How well do first-principles methods describe AgSbTe2 (R-3m)?

### Lattice constant a
| source | value | notes |
|---|---|---|
| PBEsol | 4.279 Å | calculated |
| PBE | 4.358 Å | calculated |
| r2SCAN | 4.335 Å | calculated |
| expt. | 4.295 Å | neutron powder diffraction |

### Lattice constant c
| source | value | notes |
|---|---|---|
| PBE | 20.88 Å | calculated |
| r2SCAN | 20.87 Å | calculated |
| PBEsol | 20.39 Å | calculated |
| expt. | 21.073 Å | neutron powder diffraction |